{"formula": "CdI2-type NiTe2", "xc": "PBE+D3(BJ)", "density of states within about 0.2 eV of the Fermi energy [states/eV per atom]": 0.526, "⟨vF⟩ [10⁵ m/s]": 6.304}
{"formula": "orthorhombic Ru3RhCo2Al6", "sg": "#65", "xc": "PET-OMat-S (machine-learned potential)", "average volume per atom [Å³ per atom]": 12.9}
{"formula": "paraelectric LiNbO3", "sg": "#167", "case": "at 4.5 GPa", "xc": "GGA-PBEsol", "a-axis lattice constant [Å]": 5.135, "cell parameter along the c axis [Å]": 13.53, "mass per unit volume [g/cm3]": 4.768, "nearest-neighbor distance averaged over all atoms [Å]": 1.934, "min. O–1NN distance [Å]": 1.924, "longest O bond length in the first coordination shell [Å]": 1.970, "expt.": "LiNbO3 (R-3c) at ambient pressure: a = 5.138, c = 13.499 Å (diffraction); LiNbO3 (R3c) at ambient pressure: density 4.64 g/cm³ (298 K)"}
{"formula": "cubic YPb3", "sg": "#221", "xc": "vdW-DF-cx", "density of states within about 0.2 eV of the Fermi energy [states/eV per atom]": 0.595, "VRH shear modulus G [GPa]": 12.01, "modulus of elasticity (Hill average) [GPa]": 33.60, "C11 [GPa]": 60.84, "C12 [GPa]": 52.30, "C44 [GPa]": 23.25}
{"formula": "orthorhombic BaPbSi2O6", "sg": "#38", "xc": "SevenNet-0 (machine-learned potential)", "remark": "doubtful: it relaxed to a cell whose proportions differ from the given one's by over 8%", "frequency of the lowest Γ-point optical mode (negative values denote imaginary frequencies) [1/cm]": -29.71}
{"formula": "tetragonal Na2Si2O5", "sg": "#123", "case": "-0.5% biaxial strain in the (100) plane", "xc": "GGA-PBE", "average volume per atom [Å³ per atom]": 9.9, "expt.": "unstrained Na2Si2O5 (P21/c): volume 13.09 Å³/atom (diffraction)"}
{"formula": "trigonal Cr2Nb2C3Si", "sg": "#156", "case": "-1% biaxial strain in the (0001) plane", "xc": "DFT-LDA", "calculated band gap Eg [eV]": 0.00}
{"formula": "trigonal Ti2Se3Te", "sg": "#156", "case": "-1% biaxial strain in the (0001) plane", "xc": "PBE+D3(BJ)", "total DOS at the Fermi energy [states/eV per atom]": 0.489, "energy difference ΔE with respect to the unstrained lattice [meV atom⁻¹]": 1.670, "mean biaxial stress (tension positive) [GPa]": -1.059}
{"formula": "InSb3Se3Te3", "case": "nanosheet", "xc": "GGA-PBEsol", "remark": "doubtful", "valence band maximum below the vacuum level [eV]": 5.33}
{"formula": "zinc-blende SiGe", "sg": "#216", "case": "at 4 GPa", "xc": "GGA-PBEsol", "average volume per atom [Å³ per atom]": 20.5}
{"formula": "trigonal Cd4S3Se", "sg": "#156", "xc": "GGA-PBE", "average volume per atom [Å³ per atom]": 26.9}
{"formula": "Mo2SSe2Te", "sg": "Pm", "case": "-3% uniaxial strain along [010]", "xc": "r2SCAN+D3(BJ)", "energy difference ΔE with respect to the unstrained lattice [meV atom⁻¹]": 11.08, "tension-positive uniaxial stress [GPa]": -5.717}
{"formula": "hexagonal ReB2", "sg": "P63/mmc", "case": "+2% uniaxial strain along [1-100]", "xc": "PET-OMat-S (machine-learned potential)", "frequency of the lowest Γ-point optical mode (negative values denote imaginary frequencies) [1/cm]": 147.3}
{"formula": "triclinic In2Ga3AsN4", "sg": "#1", "xc": "GFN1-xTB (tight binding)", "average volume per atom [Å³ per atom]": 15.8}
{"formula": "tetragonal PbZnH4", "sg": "#123", "xc": "GGA-PBEsol", "remark": "doubtful: it relaxed to a cell whose proportions differ from the given one's by over 8%", "average volume per atom [Å³ per atom]": 10.7}
{"formula": "orthorhombic ZrTaSi2", "sg": "#47", "xc": "MACE-MPA-0 (machine-learned potential)", "VRH shear modulus G [GPa]": 54.62, "modulus of elasticity (Hill average) [GPa]": 145.3, "isotropic Poisson ratio (VRH)": 0.330, "longitudinal sound speed in the polycrystalline material [km/s]": 5.154, "transverse wave speed cT in a polycrystalline solid [km/s]": 2.597, "Debye characteristic temperature from elastic data [K]": 338.3}
{"formula": "tetragonal LaYCr2O6", "sg": "#123", "case": "on the lattice of LaYTi2O6", "xc": "GGA-PBE", "magnetic moment [μB per atom]": 0.60}
{"formula": "ZnSnO2", "sg": "P4mm", "xc": "DFT-LDA", "average volume per atom [Å³ per atom]": 16.1}
{"formula": "triclinic LiBiV4O12", "sg": "#2", "case": "at 2.5 GPa", "xc": "LDA+U", "remark": "doubtful", "effective mass of electrons [m_e]": 2.10}
{"formula": "tetragonal BaSe3", "sg": "#113", "case": "-1.5% uniaxial strain along [100]", "xc": "GGA-PBEsol", "remark": "without LO-TO splitting", "highest-frequency Γ mode without LO–TO splitting [1/cm]": 244}
{"formula": "gamma-TiH", "sg": "#131", "case": "at 2.5 GPa", "xc": "GGA-PBE", "average volume per atom [Å³ per atom]": 9.8}
{"formula": "trigonal HfNb2O6", "sg": "#164", "xc": "DFT-LDA", "remark": "doubtful", "density of states within about 0.2 eV of the Fermi energy [states/eV per atom]": 0.249}
{"formula": "tetragonal BaPbSn2O6", "sg": "#123", "xc": "TPSS", "calculated smallest direct gap [eV]": 2.142}
{"formula": "rhombohedral MgZnTi2O6", "sg": "#146", "case": "-0.5% biaxial strain in the (0001) plane", "xc": "rigid-ion Morse (force field)", "energy difference ΔE with respect to the unstrained lattice [meV atom⁻¹]": 0.675, "mean biaxial stress (tension positive) [GPa]": -2.080}